Calculated properties

mBEEF run on VClBr3 (space group No. 31), at 2 GPa finished: magnetic moment = 0.20 μB/atom
OFR2 run on Na2InAlSe4 (space group No. 82) finished: calculated smallest direct gap = 2.218 eV
HSE03 run on HfZr2CrC4 (space group No. 2), C2/m order finished: density of states within about 0.4 eV of the Fermi level = 0.209 states/eV per atom, spin polarisation near the Fermi level = 51.32 %, largest spin moment on one atom = 2.439 μB
DFT-PBEsol run on Zr2TiCu3 (space group P4/mmm) finished: formation energy = -0.10 eV/atom
PET-OMat-S+D3(BJ) (machine-learned potential) run on C6F6 (space group P21/c) finished: volume = 13.1 Å³/atom [measured: C6F6 (I41/a): volume = 12.62 Å³/atom (125 K, diffraction)]
r2SCAN+rVV10 run on CdTiN2 (space group I41/amd), on the lattice of CdHfN2 finished: calculated band gap = 0.38 eV
DFT-r2SCAN run on HgGe2SnS4 (space group No. 65) finished: volume = 21.3 Å³/atom
SevenNet-0 (machine-learned potential) run on W2RuAl3 (space group No. 166) finished: volume = 14.7 Å³/atom
PBEsol+DMFT run on Mg2ScNi9 (space group R-3m), +2% biaxial strain in the (0001) plane, other dimensions held finished: largest lasting moment of a d shell in the paramagnet = 0.183 μB, largest instantaneous moment of a d shell = 1.003 μB, mass enhancement of the quasiparticles = 1.810
DFT-HSE06 run on Sr2ZrTiO6 (space group Fm-3m) finished: calculated band gap = 3.99 eV
vdW-DF run on paraelectric LiNbO3 (space group R-3c) finished: hole mass (harmonic mean over directions) = 1.843 m_e
PET-MAD-S 1.6 (machine-learned potential) run on Mg3BN3 (space group No. 123), -0.75% biaxial strain in the (100) plane finished: volume = 10.6 Å³/atom [measured: unstrained Mg3BN3 (P63/mmc): volume = 12.46 Å³/atom (diffraction)]
DFT-HSE06 run on orthorhombic WB, +0.8% uniaxial strain along [010] finished: calculated band gap = 0.00 eV [measured: unstrained WB (Cmcm): band gap = 0 eV (a metal, no gap)]
DFT-r2SCAN run on Pu2SOF2 (space group P-4m2) finished: calculated band gap = 0.41 eV
r2SCAN+D3(BJ) run on C4H3N3 (space group No. 7), at 3 GPa (remark: without LO-TO splitting) finished: highest zone-center phonon = 3289 cm-1
r2SCAN-L run on Al2BN2Sb (space group No. 156) finished: density of states within about 0.4 eV of the Fermi level = 0.117 states/eV per atom
DFT (LDA) run on Co2Au3In2Bi (space group No. 25), at 12 GPa finished: density of states within about 0.2 eV of the Fermi level = 0.741 states/eV per atom, spin polarisation near the Fermi level = -37.25 %, largest spin moment on one atom = 0.674 μB
DFT-PBEsol run on MoGe2 (space group Pnma) finished: bulk modulus = 176 GPa
vdW-DF2 run on Sr2PdCd (space group No. 123) finished: volume = 31.3 Å³/atom
DFT-HSE06 run on wurtz-stannite AgCd2GaS4, -4.5% biaxial strain in the (001) plane finished: calculated smallest direct gap = 2.083 eV [measured: unstrained AgCd2GaS4 (Pmn21): band gap = 2.15 eV (300 K)]
MS0 run on LiAlSiS4 (space group No. 82) (remark: doubtful) finished: hole mass (harmonic mean over directions) = 1.662 m_e
SOGGA run on monoclinic CeNbO4 finished: magnetic moment = 0.17 μB/atom
rSCAN run on CaTa7O9 (space group No. 123), on the lattice of BaTa7O9 finished: density of states within about 0.4 eV of the Fermi level = 0.202 states/eV per atom
LDA (VWN) run on TlInSe (space group C2/m) finished: density of states within about 0.2 eV of the Fermi level = 0.192 states/eV per atom
DFT-r2SCAN run on Al3B3Sb4As2 (space group No. 156), -0.8% biaxial strain in the (0001) plane finished: lattice constant a = 3.891 Å, lattice constant c = 19.73 Å, density = 4.817 g/cm³, mean distance to the nearest neighbour = 2.336 Å, shortest distance from Al to its first shell of neighbours = 2.417 Å, longest distance from Al to its first shell of neighbours = 2.669 Å
mBEEF run on GdAg2In (space group No. 221) finished: magnetic moment = 1.93 μB/atom
PBEsol+DMFT run on FeZn12 (space group No. 204) finished: largest lasting moment of a d shell in the paramagnet = 0.940 μB, largest instantaneous moment of a d shell = 1.876 μB, mass enhancement of the quasiparticles = 1.512
PET-MAD-S 1.6 (machine-learned potential) run on B7N4P3 (space group No. 119), +2% uniaxial strain along [100] finished: energy relative to the unstrained cell = 4.567 meV/atom, uniaxial stress, positive in tension = 8.842 GPa
GW (G0W0@r2SCAN) run on Cd5Hg2STe6 (space group No. 8), -2.4% biaxial strain in the (001) plane finished: calculated smallest direct gap = 0.939 eV
rev-vdW-DF2 run on Zr3W3C5 (space group Cm), +2% biaxial strain in the (001) plane finished: calculated band gap = 0.00 eV
DFT-PBEsol run on Rb3ReO4 (space group No. 44) finished: calculated band gap = 1.75 eV
PET-OMAD-S (machine-learned potential) run on MgAuSb (space group F-43m), +2% biaxial strain in the (001) plane finished: volume = 22.7 Å³/atom